Formula & Symmetry & Case & Method & Result & experiment \\
\hline
Sn₃PtSr & I4mm & - & r2SCAN & volume 26.3 Å³/atom & - \\
HgMg₂Te₃ & Cc & temperature: 300, mass of: Hg, mass: 65.4 & Boltzmann equation in the hybrid HSE06, with Hg's mass set to 65.4 & share of the heat-carrying phonons' scattering that is by four-phonon collisions at 300 K by the Boltzmann equation in HSE06, with one element's mass changed 26.1 %; free path beyond which half of the heat is carried at 300 K by the Boltzmann equation in HSE06, with one element's mass changed 216.3 nm; lattice thermal conductivity along a at 300 K by the Boltzmann equation in HSE06, with one element's mass changed 4.31 W/(m K); lattice thermal conductivity along b at 300 K by the Boltzmann equation in HSE06, with one element's mass changed 3.99 W/(m K); lattice thermal conductivity along c at 300 K by the Boltzmann equation in HSE06, with one element's mass changed 4.41 W/(m K) & - \\
A15 IrNb₃ & - & - & r2SCAN & volume 17.1 Å³/atom & volume = 16.92 Å³/atom (diffraction) \\
YTa3O9 & P21/m & temperature: 300 & HSE06 & lattice thermal conductivity along c at 300 K by the Boltzmann equation in HSE06 4.25 W/(m K) & - \\